Simulation summary

When Ca4As2ClI [R-3m, No. 166] is calculated with DFT-LDA, the volume per atom is 27 A^3/atom. We ran HSE on Cu2MnZrTe4 [Fmm2, No. 42] and found that its volume per atom is 30 A^3/atom. When Ba2LaTaS6 [R-3, No. 148] is calculated with GGA-PBEsol, the volume per atom is 26 A^3/atom. We ran vdW-DF3-opt2 on beta-PbO2 [P4_2/mnm, No. 136] and found that its volume per atom is 14 A^3/atom. In the lab, it shows a volume of 13.88 Å³/atom (diffraction).